Computed values

Task: estimate the SevenNet-l3i5 (machine-learned potential) result for GaAl2PAs2 (space group P3m1).
Answer: volume 22.6 Å³/atom

Task: estimate the MACE-MPA-0 (machine-learned potential) result for Ta3Nb3CN5 (space group Cm, no. 8).
Answer: lowest optical phonon at the zone centre (negative if imaginary) 106.6 cm⁻¹

Task: estimate the BLYP+SOC result for a 2D sheet of HfSSe.
Answer: electron affinity 4.74 eV

Q: What does PW91 give for Y2SrTiO6 (space group R32, no. 155)?
A: The theoretical band gap is 2.15 eV.

Q: What does GLLB-SC give for Hf3Ge3N8 (space group C2, no. 5)?
A: The hole mass (harmonic mean over directions) is 1.040 m_e.

In experiments on Cd2Ta2O7 (Fd-3m), the volume is 12.71 Å³/atom (diffraction).
Q: What does DFT-PBE give for pyrochlore cadmium pyrotantalate?
A: The volume is 13.2 Å³/atom.

Task: estimate the DFT-PBEsol result for ordered Sn0.25Si1.25Ge0.5C (space group P3m1, no. 156).
Answer: lattice constant a 3.380 Å, lattice constant c 17.30 Å, density 4.388 g/cm³ and mean distance to the nearest neighbour 1.982 Å

Q: What does GFN1-xTB (tight binding) give for ordered CoGe0.25Si0.75 (space group Pmc21, no. 26) (remark: doubtful: it relaxed to a cell whose proportions differ from the given one's by over 8%)?
A: The bulk modulus is 166 GPa.

Q: What does DFT-PBE give for CuCd2ZnO4 (space group Pm, no. 6)?
A: The density of states within about 0.2 eV of the Fermi level is 0.420 states/eV per atom, the spin polarisation near the Fermi level is -89.34 % and the largest spin moment on one atom is 0.582 μB.

Task: estimate the r²SCAN+rVV10 result for Zr3Ti2O10 (space group I4/mmm) (at 4.5 GPa).
Answer: theoretical smallest direct gap 1.885 eV

Experiment gives BAs (F-43m) a smallest direct gap of 4.12 eV (298 K, ellipsometry).
Task: estimate the GFN1-xTB (tight binding) result for cubic boron arsenide.
Answer: theoretical smallest direct gap 3.499 eV

Q: What does DFT (LDA) give for Na2Ba6TaBiO12 (space group R-3, no. 148)?
A: The mean electron mass is 0.83 m_e.

Q: What does DFT-PBE give for ordered PbS0.75Se0.125Te0.125 (space group R-3m, no. 166) (uniaxial [0001] strain of -0.5%)?
A: The theoretical band gap is 0.50 eV.

Q: What does DFT-PBEsol give for tungsten trisulphide (WS3) (space group P6/mmm, no. 191) (under an applied pressure of 1 GPa)?
A: The density of states within about 0.4 eV of the Fermi level is 0.520 states/eV per atom.

Q: What does DFT (r2SCAN) give for perovskite KZnF3 (space group Pm-3m) (remark: doubtful)?
A: The hole mass (harmonic mean over directions) is 1.224 m_e.

Q: What does LAK give for AgInSeS (space group I212121)?
A: The mean electron mass is 0.14 m_e.

Q: What does DFT (r2SCAN) give for ordered Hf0.75Ti0.25N (space group Pm-3m, no. 221) (+3% (001) biaxial strain, out-of-plane dimension fixed)?
A: The mean distance to the nearest neighbour is 2.230 Å, the shortest distance from Hf to its first shell of neighbours is 2.230 Å and the longest distance from Hf to its first shell of neighbours is 2.297 Å.

Q: What does DFT-PBE give for ordered Hf0.25Zr0.5Ti0.25N (space group Imm2, no. 44) (+1.5% (001) biaxial strain, out-of-plane dimension fixed)?
A: The mean distance to the nearest neighbour is 2.245 Å, the shortest distance from Ti to its first shell of neighbours is 2.234 Å and the longest distance from Ti to its first shell of neighbours is 2.251 Å.

Q: What does PBE+D3(BJ) give for niobium diselenide (NbSe2) (space group P63/mmc, no. 194) (remark: without LO-TO splitting)?
A: The top optical phonon is 312 cm-1.

Q: What does non-SCC DFTB (tight binding) give for orthorhombic tridymite (silicon dioxide) (space group C2221, no. 20) (biaxial ε_∥ = +2%, (100) plane)?
A: The energy relative to the unstrained cell is 3.414 meV/atom and the mean in-plane stress, positive in tension is 1.907 GPa.

Q: What does HSE06@PBE give for Ruddlesden-Popper Sr2ZrO4 (space group I4/mmm, no. 139) (biaxial ε_∥ = +1.6%, (001) plane)?
A: The theoretical band gap is 4.97 eV.

Task: estimate the CHGNet 0.3.0 (machine-learned potential) result for HfSnTe4 (space group I-4, no. 82) (biaxial ε_∥ = -1.2%, (001) plane).
Answer: energy relative to the unstrained cell 0.533 meV/atom and mean in-plane stress, positive in tension -0.175 GPa

Task: estimate the GFN1-xTB (tight binding) result for Ge11C (space group P3m1).
Answer: volume 22.4 Å³/atom

Task: estimate the DFT-PBEsol result for Ge3SiO8 (space group C2).
Answer: mean electron mass 0.51 m_e